Ge3ZrO8 (P-4m2); r²SCAN; electron effective mass: 0.27 m_e
NbMo3C2N2 (Pm), -2.4% biaxial strain in the (010) plane; LDA; volume: 9.8 Å³/atom
InN (F-43m), +2% uniaxial strain along [111]; GFN1-xTB (tight binding); volume: 17.6 Å³/atom [experimental value: unstrained InN (P63mc): volume 15.39 Å³/atom (diffraction)]
hcp Mg (P63/mmc), at 1 GPa; PET-MAD-S 1.6 (machine-learned potential); volume: 22.2 Å³/atom [experimental value: Mg (P63/mmc) at ambient pressure: volume 23.24 Å³/atom (diffraction)]
SnCSi2O8 (Cmmm); PBEsol; electron effective mass: 0.32 m_e
V2CO (R-3m), -4.5% biaxial strain in the (0001) plane; LAK; density of states within about 0.2 eV of the Fermi level: 0.563 states/eV per atom; mean Fermi velocity: 3.799 10⁵ m/s
Zn5V4 (I4/mmm), -0.8% equibiaxial strain in (001); AM05; density of states within about 0.2 eV of the Fermi level: 0.707 states/eV per atom
In3GaAlN5 (Cm); PBE; mean distance from the N site to its 4 nearest neighbours: 2.090 Å